First-principles data

[DFT (r2SCAN)] norsethite barium magnesium carbonate [R-3c, No. 167]: optical permittivity ε_opt = 2.69, ionic dielectric constant = 7.66, optical refractive index = 1.64, Δn = 0.171, normal-incidence reflectance below the band gap = 0.059, α_el = 10.5 Å³ per formula unit; vs observed: refractive index 1.694 (at 589 nm, in the basal plane, 298 K, immersion)